Simulation summary

## TiAlAs (Fdd2), +3.6% biaxial strain in the (001) plane, other dimensions held
PBE results
mean density of states in a window of roughly ±0.2 eV centred on E_F: 0.390 states/eV per atom
strain energy: 35.69 meV atom⁻¹
mean biaxial stress (tension positive): 9.500 GPa

## rhombohedral ordered CdSe0.5Te0.5 (R-3m)
r2SCAN results
mean density of states in a window of roughly ±0.2 eV centred on E_F: 0.224 states/eV per atom
Fermi-surface average of v_F: 4.139 10⁵ m/s

## orthorhombic In8CdPt (C222), lattice fixed to that of NiCdIn8
PBEsol results
mean density of states in a window of roughly ±0.2 eV centred on E_F: 0.426 states/eV per atom

## tetragonal Cu2NF (P-4m2)
PBEsol results
mean density of states in a window of roughly ±0.2 eV centred on E_F: 0.319 states/eV per atom
Fermi-surface average of v_F: 3.583 10⁵ m/s

## monoclinic BiBaO3 (C2/m), (001) biaxial strain, ε = +1%
PBEsol results
mean density of states in a window of roughly ±0.2 eV centred on E_F: 0.039 states/eV per atom
strain energy: 1.524 meV atom⁻¹
mean biaxial stress (tension positive): 1.664 GPa

## rhombohedral Ge5Sn (R32)
PBEsol results
mean density of states in a window of roughly ±0.2 eV centred on E_F: 0.471 states/eV per atom

## cubic SnAu (Pm-3m)
r2SCAN results
mean density of states in a window of roughly ±0.2 eV centred on E_F: 0.408 states/eV per atom
Fermi-surface average of v_F: 13.36 10⁵ m/s
energy relative to the P63/mmc phase: 221.8 meV atom⁻¹

## monoclinic ordered W0.6Mo0.4 (C2/m), [001], [010] shear strain component = +1.5%
PBEsol results
mean density of states in a window of roughly ±0.2 eV centred on E_F: 0.519 states/eV per atom
strain energy: 1.429 meV atom⁻¹
shear stress component: 1.977 GPa

## cubic BiIn3 (Fm-3m), lattice fixed to that of Li3Bi
PBE results
remark: doubtful
mean density of states in a window of roughly ±0.2 eV centred on E_F: 0.512 states/eV per atom
Fermi-surface average of v_F: 11.24 10⁵ m/s

## orthorhombic HgB2CGe (Pmn2_1)
PBEsol results
mean density of states in a window of roughly ±0.2 eV centred on E_F: 0.196 states/eV per atom

## Ag3Sb (Pmm2), +2% uniaxial strain along [001], other dimensions held
r2SCAN+rVV10 results
mean density of states in a window of roughly ±0.2 eV centred on E_F: 0.274 states/eV per atom
Fermi-surface average of v_F: 9.468 10⁵ m/s
strain energy: 2.402 meV atom⁻¹
uniaxial normal stress (compression negative): 2.008 GPa

## hexagonal PtSrSb (P-6m2), (0001) biaxial strain, ε_∥ = +1.5%, ε_⊥ = 0
WC results
mean density of states in a window of roughly ±0.2 eV centred on E_F: 0.485 states/eV per atom
Fermi-surface average of v_F: 6.086 10⁵ m/s

## T′-phase CuPr2O4, (001) biaxial strain, ε = +1.6%
r2SCAN results
mean density of states in a window of roughly ±0.2 eV centred on E_F: 0.456 states/eV per atom
spin polarisation in the vicinity of the Fermi level: 82.99 %
maximum atom-resolved spin moment: 1.714 μ_B
expt.: unstrained CuPr2O4 (I4/mmm): ordered moment 0.4 μB (for Cu, neutron diffraction)

## hexagonal SiC (P-6m2)
r2SCAN results
mean density of states in a window of roughly ±0.2 eV centred on E_F: 0.259 states/eV per atom
Fermi-surface average of v_F: 11.42 10⁵ m/s
energy relative to the Cm phase: 646.4 meV atom⁻¹

## RuNiAgAl2 (I4mm)
PBEsol results
mean density of states in a window of roughly ±0.2 eV centred on E_F: 0.509 states/eV per atom

## PdSe2 (P63/mmc)
optB88-vdW results
mean density of states in a window of roughly ±0.2 eV centred on E_F: 0.562 states/eV per atom